Computed values

We ran PBE on KBiHf2O6 [Fm-3m] and found that its volume is 14.2 Å³ per atom. When Ag3 Ta1 [Pm-3m] is calculated with PET-MAD-S 1.6 (machine-learned potential), the lowest optical phonon at the zone centre (negative if imaginary) is 95.12 cm⁻¹. We ran r2SCAN on Ba1 Cl1 F1 [P4/nmm] (lattice parameters set to PbFCl values) and found that its mean electron effective mass is 0.50 electron masses. We ran HSE06@PBE on Al1 La1 S8 Ta2 [Cm] and found that its theoretical band gap is 1.89 eV. We ran PBEsol on O6 Pb1 Sr1 Ti2 [Amm2] (-3% equibiaxial strain in (001)) and found that its lattice constant a is 3.776 Å, its lattice constant b is 7.544 Å, its lattice constant c is 8.964 Å, its density is 6.328 g/cm³, its mean distance to the nearest neighbour is 1.975 Å and its shortest distance from Pb to its first shell of neighbours is 2.390 Å. We ran PET-OMAD-S (machine-learned potential) on Br3 Cl3 Cs2 Ti1 [R3m] (under an applied pressure of 1.5 GPa) and found that its volume is 28.6 Å³ per atom. When Cd3 Hg2 S2 Te3 [Cm] is calculated with LDA, the lattice constant a is 22.70 Å, the lattice constant b is 4.357 Å, the lattice constant c is 6.120 Å, the density is 6.753 g/cm³, the mean distance to the nearest neighbour is 2.613 Å and the β of the conventional cell is 105.6 °. When Ag1 Cu3 Ni2 Sn2 [Pmm2] is calculated with PET-OMat-S (machine-learned potential), the shear modulus (Hill average) is 31.01 GPa, the Young's modulus (Hill average) is 85.42 GPa, the Poisson's ratio (Hill average) is 0.377, the longitudinal speed of sound in a polycrystal is 4.126 km/s, the transverse speed of sound in a polycrystal is 1.832 km/s and the elastic Debye temperature is 251.4 K. When C1 N1 Nb2 [P-3m1] (+2% equibiaxial strain in (0001)) is calculated with PET-OMat-S (machine-learned potential) (remark: without LO-TO splitting), the highest zone-center phonon frequency is 672 cm⁻¹. When aluminum orthotantalate (AlTaO₄) [Cmc2₁] is calculated with TPSS, the theoretical band gap is 3.50 eV. When dicobalt boride (Co₂B) [I4/mcm] is calculated with PBEsol, the density of states within about 0.2 eV of the Fermi level is 1.064 states/eV per atom, the spin polarisation near the Fermi level is -49.62 % and the largest spin moment on one atom is 0.902 μB. In the lab, it shows an ordered moment of 0.81 μB (single crystal, for Co, magnetometry). We ran r2SCAN on Au2 Bi1 Cu1 In1 [P3m1] (remark: doubtful) and found that its lattice constant c is 5.865 Å.